DFT results

Formula; Symmetry; Case; Method; Remark; Result; experiment
CdCuSe₂; R3m, no. 160; -; GGA-PBE; -; "average DOS within approximately ±0.2 eV of the Fermi level 0.560 states/eV per atom; mean Fermi velocity ⟨v_F⟩ 4.114 10⁵ m/s"; -
Ge7C; P-43m; -; GGA-PBE; -; volume per atom 21 Å³/atom; -
Sn₃Ge₃Se₃TeS₂; Amm2, no. 38; -; r²SCAN; doubtful: it includes the strain energy of another functional's geometry; alloy formation enthalpy from the Amm2 parent compounds SnGeSeTe and SnGeSeS 6.593 meV atom⁻¹; -
ZnAl; R-3m; (11-20) surface, 4.3 Å film; GGA-PBE; -; surface formation energy 0.9 J/m²; -
ScTaO₄; I-4m2, no. 119; (100) surface, d_slab = 5.9 Å; GGA-PBE; -; EA 4.2 eV; -
VSiC₂; P3m1, no. 156; -; LDA; doubtful: the average over energy may be far from the value at the Fermi level itself, and can even change the other way; average DOS within approximately ±0.4 eV of the Fermi level 0.461 states/eV per atom; -
SnGeSi₂O₈; Cmm2, no. 35; Ga at the Si position (site 1 of 2), 1 in every 4 substituted; GGA-PBE; -; "lattice parameter a 6.303 angstrom; unit-cell parameter b 6.400 angstrom; lattice constant c 5.878 angstrom; avg. dopant–NN distance (6 neighbors) 1.982 angstrom; ΔV/V (per-atom volumes) 3.640 %"; -
Co₄Si₃Ge; R3, no. 146; -; GGA-PBE; -; "density ρ 7.239 g/cm³; nearest-neighbor distance averaged over all atoms 2.331 angstrom; lattice parameter a 6.323 angstrom; lattice constant c 7.803 angstrom; mean Si–neighbor distance (13 nearest neighbors) 2.571 angstrom; mean Ge–neighbor distance (13 nearest neighbors) 2.588 angstrom"; -
rutile MnF₂; -; (001) surface, d_slab = 6.6 Å; CHGNet 0.3.0 (machine-learned potential); not the ground state; surface formation energy 0.5 J/m²; -
zinc-blende GaSb; -; -; PBE0; -; calculated band gap 1.5 eV; band gap = 0.7 eV (zincblende, 300 K)
Ti₃Nb₂CN₄; Cm, no. 8; -; r²SCAN+SOC; doubtful: it includes the strain energy of another functional's geometry; enthalpy of formation -1.5 eV per atom; -
BeCl₂; P-3m1, no. 164; two-dimensional crystal, 2L; r²SCAN+D3(BJ); -; nearest-neighbor distance averaged over all atoms 2.252 angstrom; -